Computed values

Pb₂SrBa₃O₈ (Amm2), at the lattice parameters of Ba₃SrSn₂O₈
functional: PBEsol
calculated direct band gap: 1.496 eV

Mg₄KPAs₂ (P4/mmm), under 3 GPa
functional: GW (G₀W₀@r2SCAN)
calculated direct band gap: 1.969 eV

La₂RbCsO₄ (P6̄m2), -3% uniaxial deformation along [11̄00], cell otherwise fixed
functional: DD-RSH-CAM
calculated direct band gap: 5.602 eV
median optical transition energy: 11.72 eV

36H-SiC, +1% (0001) biaxial strain, out-of-plane dimension fixed
functional: HISS
calculated direct band gap: 4.529 eV
measured: unstrained SiC (cubic, F-43m): smallest direct gap = 6.0 eV (300 K)

Cd₃PbSeTe₃ (Pmm2), biaxial ε_∥ = -0.5%, (001) plane
functional: LDA
calculated direct band gap: 1.382 eV

SeS (P1), biaxial ε_∥ = +2%, (001) plane
functional: DSH
calculated direct band gap: 3.634 eV

GaBP₂ (P3m1), biaxial ε_∥ = -0.8%, (112̄0) plane
functional: evGW0@r2SCAN
calculated direct band gap: 1.351 eV

SrO₆Br₂ (C2/c), at the lattice parameters of BaO₆Br₂
functional: AM05
calculated direct band gap: 3.619 eV

GaCuCl₄ (I4̄)
functional: PBEsol+U
calculated direct band gap: 2.808 eV

hexagonal Li₃Sb, biaxial ε_∥ = +3.6%, (0001) plane
functional: PBE0@PBE
calculated direct band gap: 2.990 eV
measured: Li3Sb (Fm-3m): smallest direct gap = 3.1 eV (film, optical)

In₃YN₄ (Pm3̄m), at the lattice parameters of ScIn₃N₄
functional: HSE06
calculated direct band gap: 1.464 eV

C₂₂H₂₅Br₂NO₂S₂Sn (P1̄)
functional: RS-DDH
calculated direct band gap: 3.511 eV

LaClAt₂ (R3m), biaxial ε_∥ = +3%, (0001) plane
functional: rev-vdW-DF2
calculated direct band gap: 1.686 eV

Ga₆PAs₂Sb₃ (P1)
functional: HSE06
calculated direct band gap: 0.359 eV

fcc Ar
functional: SCAN+rVV10
calculated direct band gap: 9.577 eV
measured: optical gap = 12.06 eV (n=1 exciton in vacuum-ultraviolet absorption)

SnSiO₄ (P312), biaxial ε_∥ = -1.5%, (0001) plane
functional: HSE06
remark: doubtful: the cell's symmetry or starting geometry may have kept it from a lower structure
calculated direct band gap: 3.722 eV